DFT results

compound  space group  case  experiment  functional  remark  result
monoclinic Cr$_2$Ti$_3$N$_5$  C2/m  -  -  MACE-MPA-0 (machine-learned potential)  -  G$_H$ 119.1 GPa; Young's modulus (Voigt–Reuss–Hill average) 306.0 GPa
orthorhombic Ru$_3$TaTi$_2$  Cmmm  -  -  PET-OMAD-S (machine-learned potential)  -  G$_H$ 91.41 GPa; Young's modulus (Voigt–Reuss–Hill average) 241.2 GPa; Poisson's ratio ν$_H$ in the Hill approximation 0.319; aggregate compressional wave velocity V$_P$ 5.600 km s⁻¹; isotropic aggregate V$_S$ 2.885 km s⁻¹; θ$_D$^el 393.4 K
Ba2Zr2Ge3O12  R-3  -  -  rigid-ion Morse (force field)  -  G$_H$ 55.07 GPa; Young's modulus (Voigt–Reuss–Hill average) 147.5 GPa; C$_{11}$ 260.3 GPa; C$_{12}$ 147.1 GPa; C$_{13}$ 95.26 GPa; C$_{33}$ 203.4 GPa
hexagonal CrTa$_2$N$_3$  P$\bar{6}$  -  -  PET-OMat-S (machine-learned potential)  -  G$_H$ 116.9 GPa; Young's modulus (Voigt–Reuss–Hill average) 307.2 GPa; C$_{11}$ 391.6 GPa; C$_{12}$ 217.6 GPa; C$_{13}$ 172.3 GPa; C$_{33}$ 591.4 GPa
rhombohedral nickel oxide  R$\bar{3}$m  -  shear modulus = 90.77 GPa (298 K, Voigt-Reuss-Hill average of measured pseudocubic elastic constants), Young's modulus = 231.9 GPa (single crystal, 298 K, Voigt-Reuss-Hill average of measured pseudocubic elastic constants)  PBEsol  -  G$_H$ 76.18 GPa; Young's modulus (Voigt–Reuss–Hill average) 205.2 GPa; C$_{11}$ 323.1 GPa; C$_{12}$ 166.4 GPa; C$_{13}$ 185.7 GPa; C$_{33}$ 287.1 GPa
rhombohedral SnSi$_3$  R$\bar{3}$m  on the lattice of GeSi3  -  MACE-MPA-0 (machine-learned potential)  -  G$_H$ 22.12 GPa; Young's modulus (Voigt–Reuss–Hill average) 62.46 GPa; C$_{11}$ 162.6 GPa; C$_{12}$ 114.0 GPa; C$_{13}$ 92.88 GPa; C$_{33}$ 146.9 GPa
monoclinic Pb$_2$Sr$_2$As$_3$Cl$_3$  Cm  -  -  MACE-MPA-0 (machine-learned potential)  -  G$_H$ 9.16 GPa; Young's modulus (Voigt–Reuss–Hill average) 24.20 GPa
rhombohedral GaBP$_2$  R3m  -  -  PET-OMat-S (machine-learned potential)  -  G$_H$ 72.04 GPa; Young's modulus (Voigt–Reuss–Hill average) 175.6 GPa; C$_{11}$ 189.5 GPa; C$_{12}$ 46.57 GPa; C$_{13}$ 53.28 GPa; C$_{33}$ 262.7 GPa
trigonal VZr$_2$N$_3$  P$\bar{3}$m1  -  -  PET-OMat-S (machine-learned potential)  -  G$_H$ 125.2 GPa; Young's modulus (Voigt–Reuss–Hill average) 319.2 GPa; C$_{11}$ 379.6 GPa; C$_{12}$ 144.8 GPa; C$_{13}$ 174.8 GPa; C$_{33}$ 380.4 GPa
tetragonal PdCoFe$_2$  I4/mmm  -  -  PET-OMat-S (machine-learned potential)  -  G$_H$ 48.68 GPa; Young's modulus (Voigt–Reuss–Hill average) 131.1 GPa; Poisson's ratio ν$_H$ in the Hill approximation 0.346; aggregate compressional wave velocity V$_P$ 4.778 km s⁻¹; isotropic aggregate V$_S$ 2.318 km s⁻¹; θ$_D$^el 332.4 K
AlSbO3  Pm-3m  -  -  MACE-MPA-0 (machine-learned potential)  -  G$_H$ 91.66 GPa; Young's modulus (Voigt–Reuss–Hill average) 236.6 GPa; C$_{11}$ 284.6 GPa; C$_{12}$ 140.1 GPa; C$_{44}$ 107.5 GPa; Poisson's ratio ν$_H$ in the Hill approximation 0.291
rhombohedral ZnCd$_4$Se$_4$Te  R3m  -  -  MACE-MPA-0+D3(BJ) (machine-learned potential)  -  G$_H$ 12.29 GPa; Young's modulus (Voigt–Reuss–Hill average) 33.78 GPa; C$_{11}$ 64.67 GPa; C$_{12}$ 35.30 GPa; C$_{13}$ 31.73 GPa; C$_{33}$ 75.91 GPa
Y3TlZnP4  P-43m  -  -  SevenNet-0 (machine-learned potential)  -  G$_H$ 6.34 GPa; Young's modulus (Voigt–Reuss–Hill average) 18.13 GPa; C$_{11}$ 61.41 GPa; C$_{12}$ 33.72 GPa; C$_{44}$ 3.53 GPa
trigonal AlScSb$_2$  P3m1  -  -  LDA  -  G$_H$ 9.17 GPa; Young's modulus (Voigt–Reuss–Hill average) 25.93 GPa; C$_{11}$ 66.86 GPa; C$_{12}$ 35.45 GPa; C$_{13}$ 41.25 GPa
trigonal WSiC$_2$  P3m1  -  -  PET-OMat-S (machine-learned potential)  -  G$_H$ 77.11 GPa; Young's modulus (Voigt–Reuss–Hill average) 207.6 GPa; C$_{11}$ 352.6 GPa; C$_{12}$ 131.9 GPa; C$_{13}$ 148.4 GPa; C$_{33}$ 483.9 GPa
orthorhombic SnGeS$_2$  Pmc2$_1$  on the lattice of SnGeSe2  -  rVV10  -  G$_H$ 10.48 GPa; Young's modulus (Voigt–Reuss–Hill average) 24.77 GPa; Poisson's ratio ν$_H$ in the Hill approximation 0.181
gallium antimonide  -  -  shear modulus = 34.2 GPa (isotropic average of measured elastic constants), Young's modulus = 76 GPa (sphalerite), C11 = 88.39 GPa (298 K, ultrasonic wave velocities), C12 = 40.3 GPa (cubic), C44 = 43.22 GPa (single crystal, 300 K), Poisson's ratio = 0.3 (sphalerite)  PBE  -  G$_H$ 28.60 GPa; Young's modulus (Voigt–Reuss–Hill average) 70.74 GPa; C$_{11}$ 72.02 GPa; C$_{12}$ 31.21 GPa; C$_{44}$ 35.85 GPa; Poisson's ratio ν$_H$ in the Hill approximation 0.237
orthorhombic YSc$_2$N$_3$  Immm  -  -  PET-OMAD-S (machine-learned potential)  -  G$_H$ 141.0 GPa; Young's modulus (Voigt–Reuss–Hill average) 338.3 GPa
Al4PAs2Sb  I-42m  -  -  GFN1-xTB (tight binding)  -  G$_H$ 28.86 GPa; Young's modulus (Voigt–Reuss–Hill average) 76.16 GPa; C$_{11}$ 94.39 GPa; C$_{12}$ 57.71 GPa; C$_{13}$ 58.82 GPa; C$_{33}$ 93.36 GPa
monoclinic silicon carbide  C2/m  -  SiC (4H, P63mc): Poisson's ratio = 0.14; SiC (phase not stated): shear modulus = 179 GPa (ceramic, 293 K, sintered), Young's modulus = 430 GPa (bulk value), longitudinal speed of sound = 12099 m/s (ceramic), transverse speed of sound = 7750 m/s (ceramic, ultrasonic pulse-echo)  r2SCAN  -  G$_H$ 168.3 GPa; Young's modulus (Voigt–Reuss–Hill average) 394.5 GPa; Poisson's ratio ν$_H$ in the Hill approximation 0.172; aggregate compressional wave velocity V$_P$ 11.75 km s⁻¹; isotropic aggregate V$_S$ 7.396 km s⁻¹
Na6Te2O8FCl  Fm-3m  -  -  SevenNet-l3i5 (machine-learned potential)  -  G$_H$ 13.92 GPa; Young's modulus (Voigt–Reuss–Hill average) 36.19 GPa; C$_{11}$ 46.19 GPa; C$_{12}$ 22.03 GPa; C$_{44}$ 15.31 GPa; Poisson's ratio ν$_H$ in the Hill approximation 0.300
AuAg7  Pmm2  -  -  EAM (force field)  -  G$_H$ 31.44 GPa; Young's modulus (Voigt–Reuss–Hill average) 85.87 GPa
MgScGaO4  Imma  -  -  PBEsol  -  G$_H$ 71.41 GPa; Young's modulus (Voigt–Reuss–Hill average) 186.7 GPa; Poisson's ratio ν$_H$ in the Hill approximation 0.308; aggregate compressional wave velocity V$_P$ 7.723 km s⁻¹; isotropic aggregate V$_S$ 4.072 km s⁻¹
monoclinic WTa$_6$B$_7$  C2/m  -  -  MACE-MPA-0 (machine-learned potential)  -  G$_H$ 209.7 GPa; Young's modulus (Voigt–Reuss–Hill average) 520.4 GPa; Poisson's ratio ν$_H$ in the Hill approximation 0.241; aggregate compressional wave velocity V$_P$ 6.789 km s⁻¹; isotropic aggregate V$_S$ 3.967 km s⁻¹; θ$_D$^el 572.5 K
cubic ZnCa$_3$O$_4$  Pm$\bar{3}$m  -  -  rigid-ion Morse (force field)  -  G$_H$ 70.61 GPa; Young's modulus (Voigt–Reuss–Hill average) 178.3 GPa; C$_{11}$ 269.7 GPa; C$_{12}$ 52.59 GPa; C$_{44}$ 52.58 GPa; Poisson's ratio ν$_H$ in the Hill approximation 0.262
ZrTaAlC  P-3m1  -  -  PET-OMat-S (machine-learned potential)  -  G$_H$ 97.08 GPa; Young's modulus (Voigt–Reuss–Hill average) 237.7 GPa; C$_{11}$ 264.7 GPa; C$_{12}$ 77.05 GPa; C$_{13}$ 86.95 GPa; C$_{33}$ 263.1 GPa
monoclinic AlB$_2$N$_2$P  Cm  -  -  LDA  -  G$_H$ 58.87 GPa; Young's modulus (Voigt–Reuss–Hill average) 144.9 GPa; Poisson's ratio ν$_H$ in the Hill approximation 0.230; aggregate compressional wave velocity V$_P$ 8.214 km s⁻¹; isotropic aggregate V$_S$ 4.862 km s⁻¹
SrBi3  Pm-3m  -  -  PET-MAD-S 1.6 (machine-learned potential)  -  G$_H$ 9.41 GPa; Young's modulus (Voigt–Reuss–Hill average) 26.42 GPa; C$_{11}$ 51.17 GPa; C$_{12}$ 42.81 GPa; C$_{44}$ 16.06 GPa; Poisson's ratio ν$_H$ in the Hill approximation 0.403
cubic barium selenate  F$\bar{4}$3m  on the lattice of BaSO4  -  MACE-MPA-0 (machine-learned potential)  -  G$_H$ 29.65 GPa; Young's modulus (Voigt–Reuss–Hill average) 78.69 GPa; C$_{11}$ 106.4 GPa; C$_{12}$ 60.60 GPa; C$_{44}$ 35.26 GPa
trigonal Ga$_3$InSe$_3$S  P3m1  -  -  PET-OMat-S+D3(BJ) (machine-learned potential)  -  G$_H$ 19.34 GPa; Young's modulus (Voigt–Reuss–Hill average) 48.47 GPa; C$_{11}$ 87.62 GPa; C$_{12}$ 27.57 GPa; C$_{13}$ 11.05 GPa; C$_{33}$ 43.45 GPa
RuNiCuAl  P4mm  -  -  SevenNet-0 (machine-learned potential)  doubtful: it relaxed to a cell whose proportions differ from the given one's by over 8%  G$_H$ 41.06 GPa; Young's modulus (Voigt–Reuss–Hill average) 114.3 GPa; C$_{11}$ 193.2 GPa; C$_{12}$ 162.0 GPa; C$_{13}$ 170.7 GPa; C$_{33}$ 209.7 GPa
Zn5S4Se  R3m  -  -  MACE-MPA-0 (machine-learned potential)  -  G$_H$ 30.10 GPa; Young's modulus (Voigt–Reuss–Hill average) 78.58 GPa; C$_{11}$ 116.4 GPa; C$_{12}$ 46.56 GPa; C$_{13}$ 37.68 GPa; C$_{33}$ 128.5 GPa